Relaxed structures from a DFT study of Ge on Al's site in AlAs (F-43m)

They can include metastable forms and reference structures, such as a clean host or a free molecule. Learned potentials proposed many of the starting structures, and made any amorphous part.

A periodic cell (Al26As27Ge, charge -1), relaxed in r2SCAN:
54
Lattice="-8.5181 0 8.5181 0 8.5181 8.5181 -8.5181 8.5181 0" pbc="T T T"
Al -2.782 2.769 0.025
Ge -8.381 8.279 0.137
Al -5.704 2.899 2.815
Al -8.518 11.353 2.838
As -7.123 7.117 4.243
As -4.266 4.298 4.251
As -9.967 9.96 4.261
Al -8.492 2.77 5.738
Al -2.83 2.887 5.686
Al -5.699 5.704 5.672
Al -8.54 8.533 5.672
Al -2.781 8.489 5.739
Al -5.655 11.325 5.689
As -7.091 4.266 7.1
As -9.941 7.095 7.096
As -4.27 7.093 7.116
As -7.108 9.937 7.11
As -12.77 9.963 7.071
As -9.931 12.838 7.107
Al -8.514 5.677 8.522
Al -11.36 8.534 8.498
Al -5.681 8.518 8.537
Al -14.194 11.355 8.518
Al -8.523 11.385 8.514
Al -11.399 14.187 8.572
As -9.936 4.265 9.944
As -12.788 7.116 9.913
As -9.925 9.938 9.932
As -7.123 12.851 9.913
As -7.084 7.08 9.954
As -15.571 10.03 9.977
As -4.283 9.958 9.961
As -12.776 12.728 9.952
As -10.142 15.558 10.096
Al -11.361 5.703 11.339
Al -14.195 8.538 11.356
Al -8.497 8.519 11.36
Al -2.911 8.515 11.411
Al -11.348 11.327 11.383
Al -14.186 14.156 11.372
Al -8.587 14.195 11.387
As -9.918 7.093 12.77
As -12.737 9.889 12.819
As -7.072 9.958 12.757
As -15.606 12.726 12.781
As -9.916 12.711 12.829
As -12.771 15.575 12.784
Al -5.622 8.517 14.129
Al -16.982 14.188 14.161
Al -11.351 14.158 14.202
As -15.453 15.56 15.418
As -12.724 12.71 15.636
As -9.844 9.85 15.71
Al -14.162 14.192 16.969
